r²SCAN run on KC3ON4H [No. 15] finished: V/N = 12 Å³ per atom
HSE06+D3 run on antifluorite Rb2O [Fm-3m] finished: V/N = 24 Å³ per atom; vs experiment: volume 25.52 Å³/atom (diffraction)